Computed values

| Crystal | Space group | System | lab value | Functional | Remark | Result |
|---|---|---|---|---|---|---|
| RbAuTe | #194 | Sb_{Te} defect, site fraction 1/8 | - | r²SCAN | - | unit cell dimension a 4.705 Å; length of lattice vector c 10.63 Å; average distance from the dopant site to its 3 nearest neighbors 2.637 Å; volume change per atom 0.256 % |
| RbTlI₂ | #166 | - | - | r²SCAN | - | unit cell dimension a 5.112 Å; length of lattice vector c 25.08 Å; density 4.772 g/cm^3; average nearest-neighbor distance ⟨d_NN⟩ 3.589 Å; mean bond length at the Rb site for 6-fold coordination 3.674 Å |
| BaMn₂Al₉ | #191 | Sn_{Al} defect (2-fold site), doped with 11.1% tin | - | PBEsol | - | unit cell dimension a 8.182 Å; length of lattice vector c 3.886 Å; average distance from the dopant site to its 2 nearest neighbors 2.440 Å; volume change per atom 3.833 % |
| Zr₄PdAg | #123 | - | - | r²SCAN | - | unit cell dimension a 3.303 Å; length of lattice vector c 11.37 Å |
| Sr₂MgMoO₆ | #2 | Cl_{O} defect (site 1 of 3), site fraction 1/24 | - | PBEsol | - | unit cell dimension a 5.611 Å; b 5.641 Å; length of lattice vector c 5.580 Å; average distance from the dopant site to its 2 nearest neighbors 2.378 Å; volume change per atom 3.486 % |
| Hf₃Rh₄Ni | #123 | - | - | r²SCAN | - | unit cell dimension a 4.388 Å; length of lattice vector c 6.584 Å; density 13.17 g/cm^3; average nearest-neighbor distance ⟨d_NN⟩ 2.736 Å; mean bond length at the Ni site for 14-fold coordination 2.932 Å |
| V5S8 | C2/m | Ni substituting for S (site 2 of 3), 1 in 16 | - | r²SCAN | doubtful | unit cell dimension a 11.52 Å; b 6.710 Å; length of lattice vector c 8.118 Å; average distance from the dopant site to its 3 nearest neighbors 2.403 Å; volume change per atom 1.398 % |
| Y2Cu3Ga2 | C2/m | - | - | r²SCAN | - | unit cell dimension a 10.26 Å; b 4.141 Å; length of lattice vector c 6.369 Å; density 6.764 g/cm^3; average nearest-neighbor distance ⟨d_NN⟩ 2.598 Å; conventional unit cell angle β 112.8 degrees |
| SrTe₂ | #62 | - | - | r²SCAN | - | unit cell dimension a 8.100 Å; b 4.445 Å; length of lattice vector c 11.23 Å |
| antifluorite Mg₂Ge | - | S_{Ge} defect, doped with 25% sulfur | - | r²SCAN | - | unit cell dimension a 6.377 Å; average distance from the dopant site to its 8 nearest neighbors 2.808 Å; volume change per atom 0.503 % |
| CuMn₅S₈ | #119 | Ge_{Mn} defect (4-fold site), site fraction 1/10 | - | PBEsol | - | unit cell dimension a 6.767 Å; length of lattice vector c 9.557 Å; average distance from the dopant site to its 4 nearest neighbors 2.309 Å; volume change per atom 0.881 % |
| SrCu₂O₄ | #88 | Pt_{Cu} defect, site fraction 1/8 | - | HSE06 | - | unit cell dimension a 5.998 Å; length of lattice vector c 9.508 Å; average distance from the dopant site to its 4 nearest neighbors 1.936 Å; volume change per atom 2.046 % |
| ordered Sn₀.₁₂₅Si₀.₈₇₅C | #160 | - | - | r²SCAN | - | unit cell dimension a 3.139 Å; length of lattice vector c 61.87 Å |
| CuNi₂GeO₆ | #146 | - | - | r²SCAN | doubtful | unit cell dimension a 4.901 Å; length of lattice vector c 13.45 Å |
| ordered Cd₀.₅Hg₀.₅Te | #62 | - | - | PBEsol | - | unit cell dimension a 11.61 Å; b 4.604 Å; length of lattice vector c 12.10 Å; density 5.838 g/cm^3; average nearest-neighbor distance ⟨d_NN⟩ 2.759 Å; minimum interatomic distance 2.758 Å |
| CaGe2O5 | Pbam | Ag substituting for Ca, 1 in 4 | - | r²SCAN | - | unit cell dimension a 7.358 Å; b 8.224 Å; length of lattice vector c 5.742 Å; average distance from the dopant site to its 8 nearest neighbors 2.463 Å; volume change per atom 0.089 % |
| ThPt2Si2 | Fmmm | - | - | PBEsol | - | unit cell dimension a 5.940 Å; b 5.958 Å; length of lattice vector c 9.939 Å; density 12.81 g/cm^3; average nearest-neighbor distance ⟨d_NN⟩ 2.575 Å; mean bond length at the Th site for 16-fold coordination 3.228 Å |
| LiAuC2 | P-6m2 | - | - | PBEsol | doubtful | unit cell dimension a 3.754 Å; length of lattice vector c 5.182 Å; mean bond length at the Li site for 6-fold coordination 2.255 Å |
| BeAg₂SnS₄ | #82 | In_{Sn} defect, site fraction 1/4 | - | r²SCAN | - | unit cell dimension a 5.721 Å; length of lattice vector c 10.35 Å; average distance from the dopant site to its 4 nearest neighbors 2.464 Å; volume change per atom -0.144 % |
| CaRu₂P₂ | #139 | Mg_{Ca} defect, site fraction 1/5 | - | r²SCAN | - | unit cell dimension a 4.044 Å; length of lattice vector c 9.643 Å; average distance from the dopant site to its 16 nearest neighbors 3.118 Å; volume change per atom -2.195 % |
| RbFeS2O8 | P-3 | - | - | HSE06 | not the ground state | unit cell dimension a 4.905 Å; length of lattice vector c 8.513 Å |
| ScPtGa | P-62m | - | - | r²SCAN | - | unit cell dimension a 7.214 Å; length of lattice vector c 3.444 Å |
| ordered Ag₂Cu₂TiSe₀.₅S₃.₅ | #8 | far configuration | - | HSE06 | - | unit cell dimension a 24.88 Å; b 7.935 Å; length of lattice vector c 7.946 Å; closest separation of the Se atom pair 7.074 Å |
| TaIrSi | #62 | - | a = 6.381, b = 3.787, c = 7.268 Å (diffraction, on the paper's own axes) | r²SCAN | - | unit cell dimension a 6.399 Å; b 3.781 Å; length of lattice vector c 7.275 Å |